DFT results

Q: What does r2SCAN give for Y2Ga4ScAlN8 (space group Amm2)?
A: The calculated smallest direct gap is 2.296 eV.

Task: estimate the non-SCC DFTB (tight binding) result for coesite (SiO2) (space group C2/c) (-1.6% uniaxial strain along [001]).
Answer: energy relative to the unstrained cell 0.984 meV/atom and uniaxial stress, positive in tension -1.722 GPa

Task: estimate the SCAN0 result for CsBrF6 (space group R-3m).
Answer: calculated smallest direct gap 6.268 eV and median energy of the optical transitions 9.893 eV

Q: What does HSE06 give for Cu6V2S4TeSe3 (space group Cm) (-0.5% biaxial strain in the (001) plane)?
A: The calculated smallest direct gap is 1.826 eV.

Task: estimate the PBEsol+DMFT result for CoAg6Cu5 (space group Immm).
Answer: largest lasting moment of a d shell in the paramagnet 1.789 μB and largest instantaneous moment of a d shell 1.916 μB

Task: estimate the PBEsol0 result for PbTe (space group P63/mmc) (+2% uniaxial strain along [0001], other dimensions held).
Answer: calculated band gap 1.08 eV
As measured, unstrained PbTe (rock salt, Fm-3m) has a band gap of 0.19 eV (4 K, earlier experiment).

Task: estimate the LDA result for TiRuIr2 (space group P4/mmm).
Answer: density of states within about 0.2 eV of the Fermi level 1.055 states/eV per atom and mean Fermi velocity 4.096 10⁵ m/s

Task: estimate the r2SCAN+rVV10 result for P3Se4 (space group R-3m).
Answer: density of states within about 0.2 eV of the Fermi level 0.424 states/eV per atom